Computed values

Formula & Space group & System & Method & Calculated smallest direct gap [eV] & experiment \\
\hline
InNO$_4$ & P3$_2$21 & -1% uniaxial strain along [11-20] & HSE06@PBE & 3.767 & - \\
Ca4GeN4 & P21/c & +1.5% biaxial strain in the (010) plane & HSE06 & 2.409 & - \\
ordered Mg$_{0.5}$Zn$_{0.5}$O & C2/m & +3% uniaxial strain along [010], other dimensions held & r2SCAN & 2.532 & Mg0.5Zn0.5O (alloy, P63mc): band gap = 4.5 eV (film) \\
Al$_3$TaO$_7$ & C222$_1$ & - & r2SCAN & 3.495 & - \\
B$_2$PSb & P3m1 & - & HSE06@PBE & 1.789 & - \\
Zn2HfSnO6 & R3 & +1.6% biaxial strain in the (10-10) plane, other dimensions held & HSE06@PBE & 4.119 & - \\
SnSe & - & sheet & HSE06@PBE & 1.333 & - \\
ordered In$_{0.75}$Ga$_{0.25}$Se & P3m1 & -1.2% uniaxial strain along [1-100] & r2SCAN+D4 & 0.826 & - \\